Computed values

DFT (PBEsol) predicts that Ru2Ni2Co [Immm] (remark: without LO-TO splitting) has a highest zone-center phonon of 256 cm⁻¹.
DFT (PBEsol) gives Na2YGaS4 [I-4, #82] (remark: doubtful: it relaxed to a cell whose proportions differ from the given one's by over 8%) a calculated smallest direct gap of 2.914 eV.
DFT (r2SCAN) predicts that CuGe2As3 [Cc, #9] has a mean distance from Ge to its 4 nearest neighbours of 2.466 Å.
r2SCAN+D3(BJ) predicts that face-centered cubic Ir (uniaxially strained by -2.25% along [111], zero transverse strain) has a density of states within about 0.2 eV of the Fermi level of 0.845 states/eV per atom, a mean Fermi velocity of 8.418 10⁵ m/s, a Drude plasma energy (mean over directions) of 11.11 eV, a Drude plasma energy (in the basal plane) of 11.11 eV, a Drude plasma energy (along c) of 11.10 eV and a resistivity times mean free path, ρλ (mean over directions) of 3.668 10⁻¹⁶ Ω m². Experimentally, Ir (Fm-3m) has a product of resistivity and mean free path of 3.8 10⁻¹⁶ Ω m² (film, 295 K, by Fuchs' model, Fuchs-Sondheimer fit of resistivity against thickness).